Simulation summary

At the PBE level, ordered CoGa0.5Al0.5 (P4/mmm, no. 123) (+1.6% biaxial strain in the (100) plane) (remark: without LO-TO splitting) shows a highest phonon wavenumber at q = 0 (without LO–TO splitting) of 338 1/cm.

According to PET-OMAD-S (machine-learned potential), Li4Sb3Br3 (Cm, no. 8) (remark: without LO-TO splitting) has a highest phonon wavenumber at q = 0 (without LO–TO splitting) of 417 1/cm.

At the PET-OMat-S (machine-learned potential) level, CoSe (P63/mmc) (-1.2% uniaxial strain along [0001]) (remark: without LO-TO splitting) shows a highest phonon wavenumber at q = 0 (without LO–TO splitting) of 238 1/cm.

According to SevenNet-l3i5 (machine-learned potential), β-Si3N4 (P63/m) (at 10 GPa) (remark: without LO-TO splitting) has a highest phonon wavenumber at q = 0 (without LO–TO splitting) of 1065 1/cm. Measurements on Si3N4 (P63/m) at ambient pressure find a highest zone-centre phonon of 1047 cm⁻¹ (Raman).

At the SevenNet-l3i5+D3(BJ) (machine-learned potential) level, HfSiC2 (R3m, no. 160) (remark: without LO-TO splitting) shows a highest phonon wavenumber at q = 0 (without LO–TO splitting) of 863 1/cm.

According to PBEsol, Mg2AsI (R3m) (-1.5% uniaxial strain along [11-20]) (remark: without LO-TO splitting) has a highest phonon wavenumber at q = 0 (without LO–TO splitting) of 345 1/cm.

According to PBEsol, ordered Ge0.75Si0.25 (P6_3mc, no. 186) (-1.6% biaxial strain in the (0001) plane) (remark: without LO-TO splitting) has a highest phonon wavenumber at q = 0 (without LO–TO splitting) of 410 1/cm.

At the PBEsol level, AgCu2In (F-43m, no. 216) (remark: without LO-TO splitting) shows a highest phonon wavenumber at q = 0 (without LO–TO splitting) of 176 1/cm.

According to PBE, ordered Sn0.5Ge0.5O2 (Cmmm, no. 65) (+2.4% uniaxial strain along [010]) (remark: without LO-TO splitting) has a highest phonon wavenumber at q = 0 (without LO–TO splitting) of 721 1/cm.

According to r2SCAN, PbSb2O6 (P-31m) (+0.8% biaxial strain in the (10-10) plane) (remark: without LO-TO splitting) has a highest phonon wavenumber at q = 0 (without LO–TO splitting) of 655 1/cm.

At the PET-OMat-S (machine-learned potential) level, ordered Zr0.5Ti0.5GeSi (F222, no. 22) (remark: without LO-TO splitting) shows a highest phonon wavenumber at q = 0 (without LO–TO splitting) of 306 1/cm.

At the PET-OMAD-S+D3(BJ) (machine-learned potential) level, InAlPSb (Pmm2) (-1% uniaxial strain along [001]) (remark: without LO-TO splitting) shows a highest phonon wavenumber at q = 0 (without LO–TO splitting) of 396 1/cm.

At the PET-OMat-S (machine-learned potential) level, Hf5NbN6 (C2/m) (remark: without LO-TO splitting) shows a highest phonon wavenumber at q = 0 (without LO–TO splitting) of 545 1/cm.

At the PBE+D4 level, GaSb-I (+0.8% biaxial strain in the (110) plane) (remark: doubtful: the pseudopotential, basis or grid may have caused an error; without LO-TO splitting) shows a highest phonon wavenumber at q = 0 (without LO–TO splitting) of 224 1/cm. When GaSb (F-43m) is measured, the highest zone-centre phonon is 226 cm⁻¹ (by Raman scattering, on a bulk sample).

At the PBE level, WO3 (Cmcm, no. 63) (-3% uniaxial strain along [100]) (remark: without LO-TO splitting) shows a highest phonon wavenumber at q = 0 (without LO–TO splitting) of 965 1/cm.

According to PBE+D3(BJ), bulk Janus 3R-MoSSe (+1% biaxial strain in the (0001) plane) (remark: without LO-TO splitting) has a highest phonon wavenumber at q = 0 (without LO–TO splitting) of 430 1/cm. In experiments on MoSSe (Janus 2H-type monolayer, P3m1), the highest zone-centre phonon is 444 cm⁻¹ (monolayer, 10 K, Raman).